compound, symmetry, system, expt., method, remark, highest zone-center phonon [cm⁻¹]
Ga5 In1 P5 Sb1, #156, -, -, GFN1-xTB (tight binding), without LO-TO splitting, 365
wurtzite gallium monoarsenide, #186, +6.75% shear deformation between [0001] and [112̄0], "GaAs (P63mc): highest zone-centre phonon 267 cm⁻¹ (nanostructure, Raman scattering at room temperature)", DFT (LDA), without LO-TO splitting, 276